With SevenNet-0 (machine-learned potential), we obtain for orthorhombic F5InSn (Immm, no. 71) (+1.5% (001) biaxial strain) a V/N of 21.5 Å³ per atom. Calculations on ZnSnS3 (R-3) with SevenNet-0 (machine-learned potential) (remark: doubtful: it relaxed to a cell whose proportions differ from the given one's by over 8%) yield an incompressibility of 19 GPa. Calculations on rhombohedral Cd7STe6 (R-3m, no. 166) with DFT-PBEsol (remark: without LO-TO splitting) yield a highest Γ-point phonon frequency of 179 cm-1. Calculations on trigonal Al2Mg2S2Se3 (P-3m1, no. 164) with PET-MAD-S 1.6+D3(BJ) (machine-learned potential) yield a V/N of 21.7 Å³ per atom. Calculations on cubic CdCs2F6Zn (Fm-3m, no. 225) with DFT-PBEsol (remark: without LO-TO splitting) yield a highest Γ-point phonon frequency of 447 cm-1. Calculations on orthorhombic AgCu4Li5 (Cmmm, no. 65) (-1.5% [100] uniaxial strain) with HSE12 yield a V/N of 14.3 Å³ per atom. With DFT-r2SCAN, we obtain for calcite calcium carbonate (2.5 GPa) a V/N of 12.0 Å³ per atom. As measured, CaCO3 (R-3c) at ambient pressure has a volume of 12.25 Å³/atom (297 K, diffraction). Calculations on tetragonal F4GaRb (P4/mmm, no. 123) with DFT-PBEsol yield an electron effective mass m* of 0.51 m0.